Simulation summary

Within r2SCAN, CaAs2 (P21/m) is found to have a volume of 23.1 Å³ per atom.

In experiments on unstrained In2Te3 (F-43m), the volume is 35.18 Å³/atom (diffraction). Within rVV10, Bi2Te3-type In2Te3 (R-3m) (+2.4% uniaxial strain along [0001]) is found to have a volume of 32.6 Å³ per atom.

Within PBEsol, BaCuSn (#194) is found to have a volume of 28.9 Å³ per atom.

Within r²SCANh, In2Al3As5 (I-4m2) is found to have a volume of 24.8 Å³ per atom.

Zn₂Cd₂SSeTe₂ (#42) was studied in PBEsol, where its volume equals 27.0 Å³ per atom.

Experimentally, DyCoSi (Pnma) has a volume of 16.86 Å³/atom (diffraction). DyCoSi (#129) was studied in r2SCAN, where its volume equals 17.3 Å³ per atom.

Within r2SCAN, CsRbK₂BeAs₂ (#160) is found to have a volume of 38.0 Å³ per atom.

Within r²SCAN+rVV10, PtZr₂S₃Se₃ (#156) is found to have a volume of 22.8 Å³ per atom.